[HSE06@PBE] potassium iodate in P1, No. 1: theoretical smallest direct gap = 4.008 eV; vs experiment: optical gap 4.02 eV (single crystal, 298 K, optical absorption edge)
[HSE06@PBE] MgCd2ZnS4 in Pm, +2.4% biaxial strain in the (001) plane: theoretical smallest direct gap = 2.527 eV
[GW (G0W0 from PBE)] c-boron nitride, (001) biaxial strain, ε∥ = +2%, ε⊥ = 0: theoretical smallest direct gap = 10.52 eV; vs experiment: BN (hexagonal layered, P63/mmc): smallest direct gap 6.36 eV (film, 300 K, photocurrent excitation spectroscopy)
[GW (G0W0 from PBE)] ordered Ga0.75Al0.25N in P3m1, No. 156, -1% uniaxial strain parallel to [0001]: theoretical smallest direct gap = 3.458 eV; vs experiment: Ga0.75Al0.25N (alloy, P63mc): band gap 3.95 eV (film, 106 nm, 300 K, spectroscopic ellipsometry)
[rev-vdW-DF2] CsRb5Au2Ge8 in Pmm2, No. 25, (001) biaxial strain, ε∥ = -2.4%, ε⊥ = 0: theoretical smallest direct gap = 0.902 eV
[DFT-HSE06] molybdenum disulfide, 2D form, uniaxial strain εyy = +1%, y in-plane and ⊥ shortest lattice vector: theoretical smallest direct gap = 2.101 eV
[HSE06@PBE] SnGeSiN4 in Pm, No. 6, -3.6% equibiaxial strain in (100): theoretical smallest direct gap = 2.944 eV
[DFT-PBEsol] KMgScN2 in P-4m2, No. 115: theoretical smallest direct gap = 2.411 eV